Simulation summary

GGA-PBEsol gives Al2As2InSb(100) (I-4m2) (8.5 Å slab) a computed E_g^dir of 1.147 eV. DFT-LDA predicts that Al2MgSe4 (R-3m) has a computed E_g^dir of 1.088 eV. HSE predicts that AuBrCa2O2 (R-3m) has a computed E_g^dir of 4.067 eV. HSE predicts that GeN2Sr(110) (I-42d) (6.0 Å slab) has a computed E_g^dir of 2.741 eV. SOGGA predicts that Br3InMg(010) (Pnma) (7.8 Å slab) has a computed E_g^dir of 3.232 eV. HSE gives CGe3Si2(11-20) (P3m1) (7.3 Å slab) a computed E_g^dir of 0.453 eV. PBEsol+D3(BJ) gives a free-standing 2D crystal of As2SSe2 (R-3m) (thickness of 2 layers) a computed E_g^dir of 0.565 eV. GW (G0W0 from PBE) predicts that CoPTe(010) (Pca2_1) (11.6 Å slab) has a computed E_g^dir of 0.893 eV. HSE06+D3 gives ZnPS3 (R-3) a computed E_g^dir of 3.730 eV. HISS predicts that a free-standing 2D crystal of ordered In0.5Ga0.5S0.5Te0.5 (R3m) (1 ML) has a computed E_g^dir of 2.717 eV and a hole eff. mass (directional harmonic avg.) of 0.204 m₀. r²SCAN+D3(BJ) gives Mo2S3Se3Ti (Cm) a computed E_g^dir of 0.332 eV. HSE predicts that ordered FrBr0.4I0.6(110) (C2/m) (15.2 Å slab) has a computed E_g^dir of 4.224 eV. r²SCAN predicts that HNaS (R3m) has a computed E_g^dir of 3.943 eV. TPSS predicts that the (010) surface of OsBiSe (P21/c) (16.0 Å film) (remark: doubtful: the gap is so narrow that the bands may be crossed or inverted) has a computed E_g^dir of 0.182 eV. HSE gives Cs4HITe(100) (I4mm) (11.3 Å slab) a computed E_g^dir of 2.053 eV. HSEsol gives a (010) film of Ag2PdF4 (about 9 Å thick (on the ordered crystal's own axes)) a computed E_g^dir of 3.221 eV. HSE gives BeSb2Si(110) (I-42d) (10.2 Å slab) a computed E_g^dir of 1.100 eV. HSE06+D3(BJ) gives a free-standing 2D crystal of Hf4PtS10 (C2/m) (1 ML) a computed E_g^dir of 2.067 eV. HSE gives Te4Ti5(101) (I4/m) (3.4 Å slab) a computed E_g^dir of 0.696 eV. DFT-LDA predicts that CdTe(110) (Pnma) (7.9 Å slab) has a computed E_g^dir of 1.283 eV. As measured, bulk CdTe (F-43m) has a band gap of 1.44 eV. GGA-PBEsol predicts that AsBa2SbZn(100) (P2_1/m) (14.9 Å slab) has a computed E_g^dir of 0.313 eV. HSE predicts that Mg3N2 (R-3c) has a computed E_g^dir of 2.344 eV. Measurements on Mg3N2 (Ia-3) find a band gap of 2.8 eV. HSE gives C4Mo2SiTi(11-20) (P3m1) (5.0 Å slab) a computed E_g^dir of 0.302 eV. r²SCAN gives the (10-10) surface of NiAs-type BaO (P63/mmc) (6.5 Å film) a computed E_g^dir of 1.417 eV. Experiment gives bulk BaO (NaCl type, Fm-3m) a smallest direct gap of 3.98 eV (single crystal, 2 K, direct gap at X point). HSE gives ordered Cd0.8Zn0.2Te (I-4) a computed E_g^dir of 1.603 eV. Experiment gives Cd0.8Zn0.2Te (alloy, F-43m) a band gap of 1.57 eV (300 K, optical transmission cut-on). HSE predicts that AgBiSr(110) (F-43m) (10.0 Å slab) has a computed E_g^dir of 0.612 eV. WC gives CdPb2Se2Te (P-3m1) a computed E_g^dir of 0.724 eV. HSE predicts that GaIn2NSb2(11-20) (P3m1) (4.1 Å slab) has a computed E_g^dir of 2.117 eV. mTASK predicts that the (001) surface of MgS2 (Pa-3) (12.1 Å film) has a computed E_g^dir of 3.736 eV. GGA-PBEsol gives LaO2TeY (I4mm) a computed E_g^dir of 2.237 eV. HSEsol predicts that BiBr6HgRb (P312) has a computed E_g^dir of 3.536 eV. r²SCAN predicts that ordered Sc0.6Ga0.4N(010) (Immm) (4.4 Å slab) has a computed E_g^dir of 1.625 eV.